Ni1 Pt1 Si2 (P2₁/m), dilute solid solution of phosphorus by r2SCAN => E_sol(P) 0.09 eV, P solution enthalpy at saturation 0.78 eV, ΔV_rel(P) 0.2 Å^3, heat of solution at saturation minus that from the element 0.69 eV
Cs7CaTe5F23 (P-1) by r2SCAN+rVV10 => density 4.06 g/cc, formation energy with respect to competing phases 143 meV atom⁻¹, cohesive energy 3.71 eV per atom
As4 H1 Ir4 Zr4 (Pm), without spin polarization by r2SCAN => formation energy from the elements -0.86 eV per atom
Al4 Ir2 Mn1 (Immm) by r2SCAN => calculated energy gap 0.00 eV
ordered Ga₀.₂₅Al₀.₇₅N (Cmcm) by HSE06 => calculated energy gap 4.69 eV [measured: Ga0.25Al0.75N (alloy, wurtzite, P63mc): band gap = 5.25 eV (film, 300 K, deep-UV photoluminescence)]
Ga2 Pt1 Zr1 (Cmcm) by r2SCAN => shear modulus μ 67 GPa, elastic modulus 175 GPa
L12 Pt3Ge (Pm-3m) by r2SCAN => density 17.95 g/cc, formation energy with respect to competing phases 110 meV atom⁻¹, cohesive energy 5.44 eV per atom, DOS at the Fermi level 0.35 per eV per atom
Mg1 Pt2 (Fd3̄m) by r2SCAN => incompressibility 172 GPa
ordered Ga₀.₇₅Al₀.₂₅P (I4̄2m) by r2SCAN => net magnetization 0.00 μ_B/atom
B1 Hf3 Te2 Ti3 (P6̄2m) by r2SCAN => calculated energy gap 0.00 eV
GaCl2 (Pnna) by HSE06 => calculated Eg^dir 4.55 eV, calculated SOC-corrected band gap 4.55 eV
Ac3BC2N (Cmcm), (130) surface by r2SCAN => E_surf 0.82 J/m²